Calculations on InV2W (space group P4/mmm, No. 123) with HISS yield a bulk modulus of 163 GPa.
Calculations on LiIrBi2O6 (space group R3) with DFT-PBEsol yield a bulk modulus of 72 GPa.
Calculations on SrCa5Se6 (space group C2/m) with PET-OMat-S (machine-learned potential) yield a bulk modulus of 48 GPa.
With PET-OMat-S (machine-learned potential), we obtain for Al2As3In4P3 (space group P3m1, No. 156) a bulk modulus of 58 GPa.
Calculations on Ru3ScTa2 (space group P4/mmm, No. 123) with DFT-PBEsol yield a bulk modulus of 223 GPa.
With hybrid DFT (HSE06), we obtain for Al7Ba2Cu (space group P-4m2, No. 115) a bulk modulus of 55 GPa.
Calculations on Al6InSb7 (space group R3m, No. 160) with PET-OMat-S+D3(BJ) (machine-learned potential) yield a bulk modulus of 52 GPa.
With DFT-PBEsol, we obtain for InO4Os (space group P21/c, No. 14) a bulk modulus of 196 GPa.
Calculations on AlPt2Si2 (space group C2/m, No. 12) with DFT-PBEsol yield a bulk modulus of 163 GPa.
With DFT-PBEsol, we obtain for PbCdSSe (space group R3m) a bulk modulus of 67 GPa.
Calculations on EuCuCoP2 (space group I-4m2) with DFT (r2SCAN) yield a bulk modulus of 76 GPa.
With rVV10, we obtain for CdMg2O4Zn (space group Pmmm, No. 47) a bulk modulus of 147 GPa.
Calculations on Ag2GaLuSe2Te2 (space group C2, No. 5) with PET-MAD-S 1.6 (machine-learned potential) yield a bulk modulus of 45 GPa.
With SevenNet-0 (machine-learned potential), we obtain for Sc2InN (space group R-3m) a bulk modulus of 135 GPa.
Calculations on Al4CdY (space group Immm, No. 71) with DFT-PBEsol yield a bulk modulus of 75 GPa.
With DFT-PBEsol, we obtain for Be2Zn2STe3 (space group Pmm2) a bulk modulus of 61 GPa.
Calculations on BaLaIr2Ge6 (space group Amm2) with MACE-MPA-0 (machine-learned potential) yield a bulk modulus of 93 GPa.
Calculations on AlBa2Ga3O8 (space group P1, No. 1) with hybrid DFT (HSE06) yield a bulk modulus of 77 GPa.
With PET-OMat-S (machine-learned potential), we obtain for Mo2IrNiCu2Al2 (space group P-4m2) (remark: doubtful: it relaxed to a cell whose proportions differ from the given one's by over 8%) a bulk modulus of 185 GPa.
Calculations on BaP (space group C2/m, No. 12) with PET-OMAD-S (machine-learned potential) yield a bulk modulus of 36 GPa.
With DFT-PBEsol, we obtain for InSc8ZnZr2 (space group I4/mmm, No. 139) a bulk modulus of 68 GPa.
With MACE-MPA-0 (machine-learned potential), we obtain for CoCu (space group Amm2) a bulk modulus of 153 GPa.
Calculations on AlGeLi (space group F-43m, No. 216) with PET-OMAD-S (machine-learned potential) yield a bulk modulus of 58 GPa.
Calculations on AgCoSSe (space group Cm, No. 8) with DFT-PBEsol yield a bulk modulus of 95 GPa.
Calculations on SrMg2Rh (space group R3m) with SevenNet-l3i5 (machine-learned potential) yield a bulk modulus of 37 GPa.
In the lab, MgGeO3 (ilmenite, R-3) shows a bulk modulus of 187 GPa. With PET-OMAD-S (machine-learned potential), we obtain for MgGeO3 (space group R32) a bulk modulus of 181 GPa.
With hybrid DFT (HSE06), we obtain for Sr2N2Cl (space group C2/c) a bulk modulus of 46 GPa.
With SevenNet-0 (machine-learned potential), we obtain for GeTiV (space group I4/mmm, No. 139) a bulk modulus of 136 GPa.
Calculations on Zr3C2 (space group C2/m) with DFT-PBEsol yield a bulk modulus of 166 GPa.
Calculations on Br3Fr2ITl2 (space group Pm, No. 6) with DFT-PBEsol yield a bulk modulus of 15 GPa.
With DFT-PBEsol, we obtain for Al5AsBi2Se3 (space group Pmm2, No. 25) a bulk modulus of 33 GPa.
Calculations on BiCu4Pd (space group F-43m, No. 216) with hybrid DFT (HSE06) yield a bulk modulus of 113 GPa.